Computed values

Calculations on BaSrNiWO₆ [F4̄3m] with GGA-PBEsol yield a magnetization M of 0.2 μB/atom.

With GGA-PBE, we obtain for Mg₇Ti [P6̄m2] (+1.5% biaxial strain in the (0001) plane, other dimensions held) a magnetization M of 0.2 μB/atom.

Calculations on FeNi [P3m1] (on the lattice of RuNi) with GGA-PBE yield a magnetization M of 1.7 μB/atom. Experiment gives unstrained FeNi (alloy, Fm-3m) a saturation moment per atom of 1.64 μB (magnetic induction).

With GGA-PBEsol, we obtain for Mn₃Co₃Sn₂ [P4̄m2] (-1.6% biaxial strain in the (001) plane) a magnetization M of 1.5 μB/atom.

Calculations on Pr₃InN [Pm3̄m] with GGA-PBEsol yield a magnetization M of 1.4 μB/atom.

With r²SCAN, we obtain for Fe₁₂Pt₃Pd [I4/mmm] (+2% uniaxial strain along [001]) a magnetization M of 2.3 μB/atom.

Calculations on FeBC [P6₃mc] (on the lattice of OsBC) with LAK yield a magnetization M of 1.0 μB/atom.

Calculations on CoCu [Cmmm] with vdW-DF-cx yield a magnetization M of 0.8 μB/atom.